First-principles data

Task: estimate the r2SCAN+rVV10 result for an O atom (in Cl3H2HfO3Ti; bonded to H, Hf and Ti) of the adsorbed product of the step Hf-O-H* + TiCl4 → Hf-O-TiCl3* + HCl (earlier: HfCl4 binds at O-H and loses Cl as HCl, then H2O replaces the grafted group's Cl with OH, releasing HCl (three times)) on hydroxylated α-cristobalite SiO2(101) (single silanols, 4.9 OH/nm²) (surface coverage 0.61 nm⁻²) (remark: the product may have lower forms).
Answer: d(O–H) 0.96 angstrom, d(O–Hf) 2.04 angstrom, d(O–Ti) 2.15 angstrom and z − z(top heavy atom of the adsorbate-free surface) 2.5 angstrom

Task: estimate the r2SCAN ΔSCF on r2SCAN+rVV10 geometries result for a C atom (in C8H10O2Ru; bonded to 2 H, C and Ru; one of 2 alike) of the adsorbed product of the step Ru(dmbd)(CO)3 → Ru(dmbd)(CO)2* + CO* (dmbd = 2,3-dimethylbutadiene) on clean Al(111) (surface coverage 0.91 nm⁻²) (remark: not checked against measurements; the product may have lower forms).
Answer: core-level C 1s binding-energy shift (relative to C bonded to 2 H, C and Ru in gaseous Ru(dmbd)(CO)3, after adding the adsorbate-free surface's work function) -1.55 eV, initial-state part of the C 1s shift (relative to C bonded to 2 H, C and Ru in gaseous Ru(dmbd)(CO)3, after adding the adsorbate-free surface's work function) 0.59 eV and final-state (screening) part of the C 1s shift (relative to C bonded to 2 H, C and Ru in gaseous Ru(dmbd)(CO)3, after adding the adsorbate-free surface's work function) -2.14 eV

Task: estimate the r2SCAN+SOC + Boltzmann transport with a constant mean free path result for BaZn2Sn2 (P4/nmm) (r2SCAN structure) (remark: the same calculation in r2SCAN missed its lab check; may not be converged; so anisotropic that a polycrystal's value can lie far from the mean).
Answer: apparent charge-carrier density from the modulus of the mean Hall constant at 295 K 1.07 ×10²² cm⁻³ and Hall-effect mobility at 295 K per nm of carrier mean free path 2.35 cm²/Vs

Q: What does ωB97M-V/C-PCM//B3LYP-D4 give for the aqueous cleavage of the Si-O bond of SiH-O at a corner of the cage Si4O6, whose other corners bear H (a cluster model of hydrogen silsesquioxane) by OH⁻ (explicit solvation by 3 further H2O, 1 mol dm⁻³ etchant, by an associative mechanism) (remark: this method missed its lab check)?
A: The ΔG(separated reactants → reactant complex) at 25 °C is 43.9 kJ mol⁻¹, the ΔG(INT1, adduct) at 25 °C relative to separated reactants is 31.2 kJ mol⁻¹, the Gibbs free energy change from the separated reactants to the second intermediate, an adduct, at 25 °C is -35.5 kJ mol⁻¹, the Gibbs free energy of TS3 (Si-O bond cleavage) relative to the separated reactants at 25 °C is -27.6 kJ mol⁻¹ and the product-complex free energy at 25 °C, referenced to the free reactants is -93.3 kJ mol⁻¹.

Q: What does scalar-relativistic r2SCAN give for an isolated neutral Ag–Hf atom pair (most stable electronic state found, plus sign indicates excess positive charge on the Hf side)?
A: The electric dipole moment μ(r = 0.9 Å) is 4.00 D, the electric dipole moment μ(r = 1 Å) is 4.06 D, the electric dipole moment μ(r = 1.1 Å) is 4.12 D, the electric dipole moment μ(r = 1.2 Å) is 4.12 D, the electric dipole moment μ(r = 1.3 Å) is 2.16 D and the electric dipole moment μ(r = 1.4 Å) is 2.38 D.

Task: estimate the HSE06 hybrid DFT result for the (V_As–H_i) defect complex in GaAs (charge -1, spin 1/2, about C1 symmetry, nucleus: As with 4 Ga at 2.44 to 2.48 Å, 2.48 Å from the atom with the most spin) (remark: this charge is never the stable one; the isotropic part lacks core polarization; in a test radical the isotropic part was over 25% off the all-electron value).
Answer: ⁷⁵As principal hyperfine coupling constant of smallest magnitude 112 MHz, intermediate-magnitude principal value of the ⁷⁵As hyperfine tensor 116 MHz and largest-magnitude principal value of the ⁷⁵As hyperfine tensor 164 MHz

Task: estimate the PBEsol + non-self-consistent spin-orbit coupling on rescaled r2SCAN geometries result for a self-supporting film (orientation (100), thickness 1.1 nm) of Mo (Im-3m) (d = 7 ML, current parallel to [001], T = 300 K) (remark: not checked against measurements; functionals differ widely on its moments).
Answer: ballistic conductance divided by width (Gb/W) 13.7 G₀/nm, specific ballistic conductance Gb/A 0.966 ×10¹⁵ S/m², ballistic conductance per unit area relative to bulk 0.746 and σ/σ_bulk (same constant τ) 0.394

Q: What does HSE06 ΔSCF on r2SCAN+rVV10 geometries give for an N atom (bonded to 2 C and Sn; one of 2 alike) of intact adsorbed Sn(NMe2)4 on amorphous HfO2 with 6.7 OH per nm² (coverage 0.84 per nm²) (remark: not checked against measurements; one small patch, and a learned potential made the glass; at best metastable, as a reacted form is lower; a bond of the surface opens)?
A: The N 1s binding energy shift with respect to N bound to 2 C and one Sn in gas-phase TDMASn is -0.84 eV.

Q: What does ωB97X-D3(BJ) give for gaseous Ir(CO)2(NO)⁻ (doublet, anion of: dicarbonyl(nitrosyl)iridium)?
A: The Ir–C distance (center to ligand) is 1.866 angstrom, the internuclear separation R(Ir–N) is 1.818 angstrom, the C–Ir–C angle is 94 ° and the C-Ir-N bond angle is 133 °.

Task: estimate the LAK on r2SCAN geometries result for an O atom (bonded to 3 In and 1 Zn; 2.82 Å from the defect) at interstitial H (charge -1; as a hydroxyl; nearest metals Zn at 2.3 Å, Ga at 2.4 Å, In at 2.6 Å, In at 2.6 Å and In at 2.9 Å) in In-Ga-Zn oxide (amorphous, 10:1:1 metal atomic ratio) (remark: such values missed their lab check; a learned potential made the glass; it may ionize in a larger cell; metals trap two of the electrons, and in HSE06 such forms are almost never as stable as charge +1; includes a lasting rearrangement of the glass).
Answer: ¹⁷O C_Q 2.36 MHz

Task: estimate the DFT (PBEsol) result for BN (F-43m) (fully relaxed (111)[11-2] shear deformation) (remark: the same calculation in r2SCAN missed its lab check).
Answer: ideal shear strength (ISS) taken as the first peak in true stress 67.7 GPa

Q: What does r2SCAN meta-GGA give for TiSi2 (Fddd)?
A: The formation enthalpy is -0.52 eV/atom.
In the lab, TiSi2 (Fddd) shows a formation enthalpy of -170.9 kJ/mol (powder, high-temperature calorimetry).

Task: estimate the r2SCAN+rVV10 with HSE06 band edges result for Mg_i in ZnTe (atoms exchanged with reservoirs of the pure elements) (remark: a lower state may be missing; not checked against measurements).
Answer: defect formation enthalpy with the Fermi energy at midgap 1.16 eV and thermodynamically stable charge state at EF = E_VBM + Eg/2 2 e

Q: What does LAK on r2SCAN geometries give for an In atom (bonded to 5 O; 2.93 Å from the defect) at interstitial H (charge +1; as a hydroxyl; nearest metals Zn at 2.3 Å, In at 2.6 Å, In at 2.8 Å, In at 2.9 Å and Zn at 3.2 Å) in amorphous indium zinc oxide with an atomic In:Zn ratio of 1:2 (remark: such values missed their lab check, which had only other elements; a learned potential made the glass)?
A: The ¹¹⁵In quadrupole coupling C_Q (eQV_zz/h) is -81 MHz.

Task: estimate the RPBE on r2SCAN geometries result for Te replacing Rh at the coherent twin interface with (111) twin plane in Rh (Fm-3m) (remark: not checked against measurements).
Answer: E_seg at the site nearest the fault plane, negative for binding -0.041 eV and E_seg at the most stable site near the fault, negative for binding -0.043 eV

Task: estimate the r2SCAN+rVV10 result for RuO4 adsorbed on clean Si(100)-(2×2), primitive cell, buckled dimers (coverage 0.85 per nm², reacted: 4 of its O on 1 Si, inserted into a surface bond, and in the surface 1 Si-Si bond opened) (remark: some Bader basins are ill defined).
Answer: Bader net charge of the original adsorbate -4.24 e